Within r2SCAN, K3RbAg2Sb2 (space group Pm) is found to have a formation energy of -0.50 eV per atom.
As measured, Au3Pd (alloy, Fm-3m) has a formation enthalpy of -32 kJ/mol, or -0.082 eV/atom (298 K, direct reaction calorimetry). Au3Pd (space group P6_3/mmc) was studied in MACE-MPA-0 (machine-learned potential), where its formation energy equals -0.07 eV per atom.
Within LDA, Fe2GaB2 (space group Cmmm) (remark: doubtful: it includes the strain energy of another functional's geometry) is found to have a formation energy of -0.32 eV per atom.
Within HSE06, Eu3InO (space group Pm-3m) is found to have a formation energy of -1.37 eV per atom.
Ti3NbCN3 (space group R3m) was studied in PBEsol, where its formation energy equals -1.56 eV per atom.
AlPOTeSe2 (space group P1) was studied in TM, where its formation energy equals -0.74 eV per atom.
Cs3BO3 (space group P6_3/m) was studied in HSE06 (remark: doubtful: it includes the strain energy of another functional's geometry), where its formation energy equals -1.93 eV per atom.
YZr2Al (space group P4/mmm) was studied in SevenNet-l3i5 (machine-learned potential), where its formation energy equals -0.20 eV per atom.
Within SevenNet-0 (machine-learned potential), MgHgTeSe (space group Cm) is found to have a formation energy of -0.62 eV per atom.
AlIn3Se4 (space group Pm-3m) was studied in PBEsol, where its formation energy equals -0.40 eV per atom.
Cd2SeTe (space group P3m1) was studied in LDA, where its formation energy equals -0.43 eV per atom.
Within r2SCAN, Li2BeS2 (space group Ibam) is found to have a formation energy of -1.34 eV per atom.
Within PBEsol, Mo6AgNi (space group Pm-3) is found to have a formation energy of 0.21 eV per atom.
LiHfPtAl (space group F-43m) was studied in LAK, where its formation energy equals -0.96 eV per atom.
Within PET-OMat-S (machine-learned potential), Y4CNS2 (space group P2/m) is found to have a formation energy of -1.66 eV per atom.
Within r²SCAN+D3(BJ)-ATM, Sr2LaTaSe6 (space group R-3) is found to have a formation energy of -1.72 eV per atom.
In the lab, BeH2 (phase not stated) shows a formation enthalpy of -4.6 kcal/mol (298.15 K). BeH2 (space group I-42d) was studied in r2SCAN, where its formation energy equals -0.09 eV per atom.
LiCuSc2S4 (space group I-42m) was studied in HSE06, where its formation energy equals -1.57 eV per atom.
Ta2Nb3Mn (space group R-3m) was studied in r2SCAN, where its formation energy equals 0.09 eV per atom.
CaNiRuGe2 (space group I-4m2) was studied in PBEsol, where its formation energy equals -0.56 eV per atom.
Measurements on PbWO4 (I41/a) find a formation enthalpy of -1121 kJ/mol (298 K, Kubaschewski's thermochemical tables). scheelite-type PbWO4 (space group I41/a) was studied in r2SCAN, where its formation energy equals -2.09 eV per atom.
Within HSE06, PdCu2Ag (space group P4/mmm) (remark: doubtful: it includes the strain energy of another functional's geometry) is found to have a formation energy of -0.11 eV per atom.
Within PET-OMat-S (machine-learned potential), Sc2Ga2AlN5 (space group R3m) is found to have a formation energy of -1.08 eV per atom.
Within r²SCAN+D3(BJ), AlInGa2S4Se2 (space group P1) is found to have a formation energy of -0.89 eV per atom.